hexagonal close-packed tin (1.5 GPa) was studied in PBE (remark: without LO-TO splitting), where its highest Γ-point phonon frequency equals 108 cm⁻¹. Measurements on Sn (beta-Sn, body-centred tetragonal, I41/amd) at ambient pressure find a highest zone-centre phonon of 125.1 cm⁻¹ (300 K, Raman scattering).
NaSrIn3P4 (P-43m) (+3% (001) biaxial strain) was studied in r²SCAN+rVV10, where its calculated electronic band gap equals 0.37 eV.
Within PBE+D3(BJ), CdHgAsBr (P3m1) is found to have an average DOS within approximately ±0.2 eV of the Fermi level of 0.128 states/eV per atom.
Within r2SCAN, Nd2CuO4-type La2PdO4 (remark: doubtful) is found to have an average DOS within approximately ±0.4 eV of the Fermi level of 0.186 states/eV per atom.
BiSbTe3 (Immm) was studied in PBE, where its average DOS within approximately ±0.2 eV of the Fermi level equals 0.673 states/eV per atom.
CuCr2Se4 (Fd-3m) was studied in PBE, where its average DOS within approximately ±0.4 eV of the Fermi level equals 0.340 states/eV per atom, its spin polarization near EF equals 66.78 % and its highest spin moment of any atom equals 2.608 μ_B. In the lab, CuCr2Se4 (Fd-3m) shows an ordered moment of 2.8079 μB (spinel, for Cr, 4.2 K, B site).
Within LDA, Ni4Al2BiSb (Pm) (uniaxial strain ∥ [001]: -0.5%) is found to have a d_max from Ni to its first coordination shell of 3.072 angstrom and a mean lateral strain ε_lat of 0.192 %.
Mo7Co (Cmmm) was studied in MACE-MPA-0 (machine-learned potential) (remark: without LO-TO splitting), where its highest Γ-point phonon frequency equals 228 cm⁻¹.
LiCNi3 (Pm-3m) was studied in r²SCAN+rVV10 (remark: doubtful: it includes the strain energy of another functional's geometry), where its formation enthalpy equals -0.04 eV/atom.
Within HSE06, Mo2SSe3 (Pmn21) (-2.4% (001) biaxial strain, out-of-plane dimension fixed) is found to have a calculated electronic band gap of 1.39 eV.
silica (Cm) was studied in PBE, where its lattice parameter a equals 10.47 angstrom, its cell length b equals 15.25 angstrom, its unit-cell edge length c equals 9.028 angstrom, its ρ_calc equals 1.722 g cm⁻³, its average nearest-neighbor distance equals 1.620 angstrom and its conventional-cell β equals 105.4 deg. When it is measured, a = 10.336, b = 15.018, c = 8.864 Å (298 K, synchrotron powder XRD, on the paper's own axes). When SiO2 (hexagonal quartz-like) is measured, the density is 2.65 g/cm³.
A freestanding sheet of TaWS4 was studied in PBE, where its lowest ω_opt(Γ) (< 0 if imaginary) equals 115.3 cm⁻¹.
A freestanding sheet of TiZrPTe2 was studied in PBEsol, where its average DOS within approximately ±0.2 eV of the Fermi level equals 0.472 states/eV per atom.
Within PBEsol, MgZn2SeTe2 (Imm2) (-0.8% (001) biaxial strain) is found to have a calculated electronic band gap of 1.16 eV.
Within PBE, Sn3Si5 (P-43m) is found to have a Hill-averaged Poisson ratio of 0.229, an empirical Vickers hardness estimate of 6.284 GPa, a polycrystalline longitudinal sound velocity of 5.442 km s⁻¹, a S-wave velocity of the polycrystalline material of 3.227 km s⁻¹, a Debye temperature ΘD from the average sound velocity of 360.1 K and a mh* (harmonic average over directions) of 0.156 m0.
InGa3Se3S (P3m1) was studied in PBE+D3(BJ), where its bulk elastic modulus equals 30 GPa.